1. Al3B5N8 (Pmm2), at 2 gigapascals: rev-vdW-DF2 electron effective mass 0.74 electron masses
2. In2SbAsSe3Te3, sheet: HSEsol calculated band gap 0.88 eV
3. B1 RbH, (001) in-plane biaxial strain of -2%: HSE06 calculated band gap 3.90 eV; vs experiment: unstrained RbH (Fm-3m): band gap = 4.91 eV (powder, optical transmission)
4. B5N2Sb2As (C2): WC (remark: doubtful: it includes the strain energy of another functional's geometry) formation energy 0.25 eV per atom